## FeMoO4Cl (space group P4/nmm)
r²SCAN+U results
computed E_g: 2.61 eV

## IrIn₃ (space group I4/mmm, No. 139)
r2SCAN results
computed E_g: 0.00 eV
experimental value: IrIn3 (P42/mnm): band gap 0 eV (metallic, no gap)

## LiZnGe (space group P-6m2)
PBE results
formation energy: -0.25 eV/atom

## HfTaTeI₇ (space group P1̄, No. 2)
r²SCAN+D4 results
formation energy: -0.73 eV/atom

## KPt3Br7 (space group R3)
HSE06 results
computed E_g: 2.59 eV

## AgCl (silver monochloride) (space group P6₃/mmc, No. 194)
PBE results
mean atomic volume: 26.4 Å3/atom
experimental value: AgCl (Fm-3m): volume 21.33 Å³/atom (diffraction)

## Co(OH)2F (space group P212121)
r²SCAN+U+rVV10 results
total magnetic moment per atom: 0.00 μB/atom

## NiCr₂O₄ (nickel(II) chromite) (space group C2/m, No. 12)
r2SCAN results
formation energy: -2.05 eV/atom
experimental value: NiCr2O4 (phase not stated): formation enthalpy -1374.1 kJ/mol, or -2.0345 eV/atom (298 K)